crystal & space group & system & method & remark & result & experimental value \\
\hline
SiCO4 & C2221 & at 15 GPa & DFT-PBE & - & longest C bond length in the first coordination shell 1.383 Å; change in cell volume -16.69 % & - \\
Ge3 Se2 Sn1 Te2 & C2/m, monoclinic & - & DFT-PBEsol & - & unit-cell parameter a 13.70 Å; unit-cell edge length b 4.123 Å; unit cell dimension c 7.143 Å; density ρ 6.261 g/cm^3; mean NN distance 2.845 Å; ∠(a, c) of the conventional cell 99.78 deg & - \\
ordered In$_{0.75}$Al$_{0.25}$Sb & Pmmm, orthorhombic & - & DFT-PBEsol & - & unit-cell parameter a 3.929 Å; unit-cell edge length b 4.659 Å; unit cell dimension c 11.34 Å; density ρ 6.868 g/cm^3; mean NN distance 3.043 Å & - \\
Ru3Rh & Pm-3m & - & PET-MAD-S 1.6 (machine-learned potential) & - & lowest optical-branch frequency at the BZ center (negative for an imaginary mode) 131.1 cm⁻¹ & - \\
ordered Mg$_{0.375}$Hg$_{0.625}$O & Pm, monoclinic & - & DFT-PBE & - & density ρ 7.935 g/cm^3; mean NN distance 2.092 Å; unit-cell parameter a 8.490 Å; unit-cell edge length b 3.479 Å; unit cell dimension c 8.582 Å; ∠(a, c) of the conventional cell 96.39 deg & - \\
Cr1 Li3 S4 & P$\bar{4}$3m, cubic & - & PET-OMat-S (machine-learned potential) & - & volume 26.0 A^3/atom & - \\
Co2 Ni2 Pt3 Ru1 & P4mm, tetragonal & - & DFT-r2SCAN & - & density of electronic states g(E) within roughly 0.2 eV on either side of the Fermi level 0.985 states/eV per atom; spin polarization near E$_{F}$ -36.00 %; maximum spin magnetic moment on a single atom 2.123 μB & - \\
Al2 Ce1 O6 Pb1 & R32, rhombohedral & biaxially strained by -2.4% in the (0001) plane & DFT-PBE & - & volume 10.7 A^3/atom & - \\
C4 V1 Zr5 & P$\bar{3}$m1, trigonal & - & DFT-PBE & - & density of electronic states g(E) within roughly 0.2 eV on either side of the Fermi level 0.317 states/eV per atom & - \\
Al1 B3 N4 & Imm2, orthorhombic & pressure: 8 GPa & PBE+D3 & - & electron effective mass 0.41 mₑ & - \\
monoclinic indium(II) selenide & - & - & optB88-vdW & - & volume 27.5 A^3/atom & - \\
Ge2 La1 O6 Ta1 & C2/m, monoclinic & - & HSE06@PBE & - & calculated E$_{g}$^dir 3.529 eV & - \\
wurtzite CdSe & P63mc & +1.5% uniaxial strain along [11-20] & MACE-MPA-0+D3(BJ) (machine-learned potential) & - & volume 29.1 A^3/atom & unstrained CdSe (P63mc): volume 28.05 Å³/atom (diffraction) \\
V2CSi & R-3m & - & PET-MAD-S 1.6 (machine-learned potential) & - & lowest optical-branch frequency at the BZ center (negative for an imaginary mode) 169.2 cm⁻¹ & - \\
hexagonal YAlO3 & P63/mmc & - & DFT-PBEsol & - & m$_{h}$* (harmonic average over directions) 1.159 mₑ & - \\
cubic aluminium antimonide & - & biaxially strained by -0.8% in the (001) plane & MACE-MPA-0 (machine-learned potential) & - & E(ε) − E(0) 0.865 meV per atom; direction-averaged in-plane stress σ$_{ip}$ (positive for tension) -0.583 GPa & - \\
B5 In1 N6 & Cm, monoclinic & - & DFT-r2SCAN & doubtful & m$_{h}$* (harmonic average over directions) 1.062 mₑ & - \\
calcite calcium carbonate & R$\bar{3}$c, rhombohedral & pressure: 4 GPa & PBE0@PBE & - & calculated E$_{g}$ 8.07 eV & - \\
Ba2 Fe1 Mn1 O6 & P4/mmm, tetragonal & - & DFT-HSE06 & - & maximum spin magnetic moment on a single atom 3.501 μB & - \\
Hf2 N6 Ta1 Zr3 & P3m1, trigonal & - & PET-OMAD-S (machine-learned potential) & - & formation energy -1.83 eV/atom & - \\
Na & Im-3m & - & DFT-PBEsol & - & density of electronic states g(E) within roughly 0.2 eV on either side of the Fermi level 0.454 states/eV per atom; mean magnitude of the group velocity on the Fermi surface 10.74 10⁵ m/s; polycrystalline shear modulus in the Voigt-Reuss-Hill approximation 2.77 GPa; VRH Young's modulus 7.44 GPa; C$_{11}$ 8.87 GPa; C$_{12}$ 7.50 GPa & shear modulus 2.53 GPa, Young's modulus 6.8 GPa (bcc, 298 K), C11 7.3 GPa (300 K), C12 6.3 GPa \\
Cu2 Ga1 In1 Se4 & I$\bar{4}$, tetragonal & biaxially strained by +3% in the (001) plane & DFT-PBE & - & out-of-plane strain ε$_{⊥}$ for the (001) orientation -3.687 % & - \\
Br6 Cs3 Lu1 & Fm$\bar{3}$m, cubic & - & SevenNet-l3i5 (machine-learned potential) & - & formation energy -1.94 eV/atom & - \\
C5 Si7 & P3m1, trigonal & - & SevenNet-l3i5 (machine-learned potential) & - & volume 11.7 A^3/atom & - \\